Within the Boltzmann equation for a metal (on r2SCAN's electron-phonon coupling, with PBEsol's spin-orbit correction), ordered W0.5Mo0.5 (Cmmm) is found to have an electron MFP at room temperature (r²SCAN, incl. SOC correction if any) of 15.6 nm, an intrinsic (phonon-limited) resistivity ρe-ph at room temperature (r²SCAN plus SOC correction, if any) of 5.70 μΩ·cm, a r2SCAN square-wire resistivity ρ (w = 8 nm, T = 300 K, any SOC correction included) of 15.3 μΩ·cm, a Drude scattering time τ at room temperature of 14.9 fs, a maximum-to-minimum directional resistivity ratio from r2SCAN with any spin-orbit coupling correction of 1.01 and a phonon-limited resistivity at room temperature along the most conductive direction (r2SCAN, with any spin-orbit correction) of 5.68 μΩ·cm.
Zr3AlC (Cmcm) was studied in phonons alone in r2SCAN, at 300 K, where its electron MFP at room temperature (r²SCAN, incl. SOC correction if any) equals 3.8 nm and its intrinsic (phonon-limited) resistivity ρe-ph at room temperature (r²SCAN plus SOC correction, if any) equals 38.92 μΩ·cm.
Within phonons alone in r2SCAN, at 300 K, Ca3Ni6RuB2 (R-3m) is found to have an electron MFP at room temperature (r²SCAN, incl. SOC correction if any) of 3.5 nm and an intrinsic (phonon-limited) resistivity ρe-ph at room temperature (r²SCAN plus SOC correction, if any) of 46.50 μΩ·cm.
Sc5Se6 (C2/m) was studied in phonons alone in r2SCAN, at 300 K, where its electron MFP at room temperature (r²SCAN, incl. SOC correction if any) equals 5.5 nm and its intrinsic (phonon-limited) resistivity ρe-ph at room temperature (r²SCAN plus SOC correction, if any) equals 37.46 μΩ·cm.
Within phonons alone in r2SCAN, at 300 K, YB4 (P4/mbm) is found to have an electron MFP at room temperature (r²SCAN, incl. SOC correction if any) of 18.6 nm and an intrinsic (phonon-limited) resistivity ρe-ph at room temperature (r²SCAN plus SOC correction, if any) of 18.03 μΩ·cm.
Ti2Ir6B (Fm-3m) was studied in the Boltzmann equation for a metal (on r2SCAN's electron-phonon coupling, with PBEsol's spin-orbit correction), where its electron MFP at room temperature (r²SCAN, incl. SOC correction if any) equals 7.9 nm, its phonon-limited electrical resistivity at room temperature equals 19.32 μΩ·cm, its r2SCAN square-wire resistivity ρ (w = 8 nm, T = 300 K, any SOC correction included) equals 36.5 μΩ·cm, its Drude relaxation time at room temperature (r2SCAN, with any spin-orbit correction) equals 14.4 fs, its maximum-to-minimum directional resistivity ratio from r2SCAN with any spin-orbit coupling correction equals 1.00 and its phonon-limited resistivity at room temperature along the most conductive direction (r2SCAN, with any spin-orbit correction) equals 19.32 μΩ·cm.
Ti2ReTc (Fm-3m) was studied in the Boltzmann equation for a metal (on r2SCAN's electron-phonon coupling, with PBEsol's spin-orbit correction), where its electron MFP at room temperature (r²SCAN, incl. SOC correction if any) equals 8.9 nm, its intrinsic (phonon-limited) resistivity ρe-ph at room temperature (r²SCAN plus SOC correction, if any) equals 7.70 μΩ·cm, its r2SCAN square-wire resistivity ρ (w = 8 nm, T = 300 K, any SOC correction included) equals 16.0 μΩ·cm, its Drude relaxation time at room temperature (r2SCAN, with any spin-orbit correction) equals 11.7 fs, its maximum-to-minimum directional resistivity ratio from r2SCAN with any spin-orbit coupling correction equals 1.00 and its phonon-limited resistivity at room temperature along the most conductive direction (r2SCAN, with any spin-orbit correction) equals 7.70 μΩ·cm.
Within phonons alone in r2SCAN, at 300 K, ScRh3 (Pm-3m) is found to have an electron MFP at room temperature (r²SCAN, incl. SOC correction if any) of 6.6 nm and an intrinsic (phonon-limited) resistivity ρe-ph at room temperature (r²SCAN plus SOC correction, if any) of 14.06 μΩ·cm.
Within phonons alone in r2SCAN, at 300 K, LaRh3B2 (P6/mmm) is found to have an electron MFP at room temperature (r²SCAN, incl. SOC correction if any) of 4.6 nm and a phonon-limited electrical resistivity at room temperature of 31.85 μΩ·cm.
Experiment gives PtSn4 (Ccce) a resistivity of 42 μΩ cm (orthorhombic PtSn4 type, single crystal, 295 K, electrical transport). Within the Boltzmann equation for a metal (on r2SCAN's electron-phonon coupling, with PBEsol's spin-orbit correction), PtSn4 (Ccce) is found to have an electron MFP at room temperature (r²SCAN, incl. SOC correction if any) of 8.9 nm, a phonon-limited electrical resistivity at room temperature of 35.48 μΩ·cm, a r2SCAN square-wire resistivity ρ (w = 8 nm, T = 300 K, any SOC correction included) of 55.9 μΩ·cm, a Drude relaxation time at room temperature (r2SCAN, with any spin-orbit correction) of 12.3 fs, a maximum-to-minimum directional resistivity ratio from r2SCAN with any spin-orbit coupling correction of 1.24 and a phonon-limited resistivity at room temperature along the most conductive direction (r2SCAN, with any spin-orbit correction) of 32.67 μΩ·cm.
Within phonons alone in r2SCAN, at 300 K, YRhSi (Pnma) is found to have an electron MFP at room temperature (r²SCAN, incl. SOC correction if any) of 4.9 nm and an intrinsic (phonon-limited) resistivity ρe-ph at room temperature (r²SCAN plus SOC correction, if any) of 51.67 μΩ·cm.
Within the Boltzmann equation for a metal (on r2SCAN's electron-phonon coupling, with PBEsol's spin-orbit correction), ThPd5Ag2 (I4/mmm) is found to have an electron MFP at room temperature (r²SCAN, incl. SOC correction if any) of 34.1 nm, an intrinsic (phonon-limited) resistivity ρe-ph at room temperature (r²SCAN plus SOC correction, if any) of 16.00 μΩ·cm, a r2SCAN square-wire resistivity ρ (w = 8 nm, T = 300 K, any SOC correction included) of 28.3 μΩ·cm, a Drude scattering time τ at room temperature of 38.6 fs, a maximum-to-minimum directional resistivity ratio from r2SCAN with any spin-orbit coupling correction of 2.39 and a phonon-limited resistivity at room temperature along the most conductive direction (r2SCAN, with any spin-orbit correction) of 9.79 μΩ·cm.
Within phonons alone in r2SCAN, at 300 K, Nb3GeC (Cmcm) is found to have an electron MFP at room temperature (r²SCAN, incl. SOC correction if any) of 4.1 nm and an intrinsic (phonon-limited) resistivity ρe-ph at room temperature (r²SCAN plus SOC correction, if any) of 46.87 μΩ·cm.
ScNiB2 (Pnma) was studied in phonons alone in r2SCAN, at 300 K, where its electron MFP at room temperature (r²SCAN, incl. SOC correction if any) equals 8.3 nm and its phonon-limited electrical resistivity at room temperature equals 22.22 μΩ·cm.
TiTa6Nb2 (P-3m1) was studied in the Boltzmann equation for a metal (on r2SCAN's electron-phonon coupling, with PBEsol's spin-orbit correction), where its electron MFP at room temperature (r²SCAN, incl. SOC correction if any) equals 1.7 nm, its intrinsic (phonon-limited) resistivity ρe-ph at room temperature (r²SCAN plus SOC correction, if any) equals 63.11 μΩ·cm, its r2SCAN square-wire resistivity ρ (w = 8 nm, T = 300 K, any SOC correction included) equals 68.5 μΩ·cm, its Drude scattering time τ at room temperature equals 3.87 fs, its maximum-to-minimum directional resistivity ratio from r2SCAN with any spin-orbit coupling correction equals 1.31 and its phonon-limited resistivity at room temperature along the most conductive direction (r2SCAN, with any spin-orbit correction) equals 58.15 μΩ·cm.
La2ZnSb4 (P-4m2) was studied in the Boltzmann equation for a metal (on r2SCAN's electron-phonon coupling, with PBEsol's spin-orbit correction), where its electron MFP at room temperature (r²SCAN, incl. SOC correction if any) equals 5.5 nm, its phonon-limited electrical resistivity at room temperature equals 43.31 μΩ·cm, its r2SCAN square-wire resistivity ρ (w = 8 nm, T = 300 K, any SOC correction included) equals 54.1 μΩ·cm, its Drude relaxation time at room temperature (r2SCAN, with any spin-orbit correction) equals 6.2 fs, its maximum-to-minimum directional resistivity ratio from r2SCAN with any spin-orbit coupling correction equals 6.23 and its phonon-limited resistivity at room temperature along the most conductive direction (r2SCAN, with any spin-orbit correction) equals 31.19 μΩ·cm.